When Ga3B5N5As3 (space group P3m1) (on the lattice of Al3B5N5As3) is calculated with r2SCAN+rVV10, the electronic density of states near the Fermi level (within about 0.4 eV) is 0.279 states/eV per atom.
When C6H4BBrO2 (space group C2/c) is calculated with rVV10 (remark: doubtful), the harmonic mean of the directional hole effective masses is 2.734 m₀.
When CdSbO2F (space group P21/m) is calculated with MS-B86bl, the calculated lowest direct bandgap is 2.320 eV.
When TeSe2 (space group C2) is calculated with RS-DDH, the calculated Eg is 0.97 eV.
We ran DFT-LDA on CsCrSb2S7 (space group C2) (spins up-up-down) and found that its maximum local spin moment is 2.718 μB and its relative energy (ferromagnetic start = 0) is 0.405 meV per Cr atom.
We ran DFT (PBEsol) on Mg2FePN4 (space group Fmm2) and found that its E_f is -0.61 eV/atom.
When CsRbAgBi intermetallic (space group Amm2) is calculated with hybrid DFT (HSE06), the calculated Eg is 1.16 eV.
We ran DFT (r2SCAN) on the titanium silicide Ti5Si (space group R32) (at 2.5 GPa) and found that its V/N is 15.9 Å³/atom.
When Na2MgZrSeS3 (space group P1) is calculated with BEEF-vdW (remark: doubtful: it includes the strain energy of another functional's geometry), the ΔE relative to the Pm configuration is -3.676 meV/atom.
When SrMg2Sb2O8 (space group R-3) (+1.5% biaxial strain in the (0001) plane) is calculated with PET-MAD-S 1.6 (machine-learned potential), the V/N is 13.6 Å³/atom.
In experiments on unstrained FeSi (B20 cubic chiral, P213), the band gap is 0.06 eV (single crystal, electrical resistivity). When iron monosilicide (space group P21/c) (+1.6% uniaxial strain along [100], other dimensions held) is calculated with DFT (PBEsol), the calculated Eg is 0.00 eV.
When zinc metagermanate ilmenite (+1.5% shear strain between [0001] and [1-100]) is calculated with AK13, the conduction-band effective mass is 0.30 m₀.
When La4RhAg3 intermetallic (space group Pmm2) (-0.75% biaxial strain in the (100) plane) is calculated with mBEEF, the electronic density of states near the Fermi level (within about 0.2 eV) is 0.790 states/eV per atom.
When GeSe (Pnma) is measured, the volume is 22.57 Å³/atom (diffraction). When germanium selenide (space group Pm-3m) is calculated with SCAN+rVV10, the V/N is 20.2 Å³/atom.
When CoPtNi2Al4 intermetallic (space group I4mm) is calculated with DFT (r2SCAN) (remark: without LO-TO splitting), the highest phonon wavenumber at q = 0 (without LO–TO splitting) is 370 cm-1.
When CCl3F3Si (space group C2/m) is calculated with HSE12, the calculated Eg is 8.32 eV.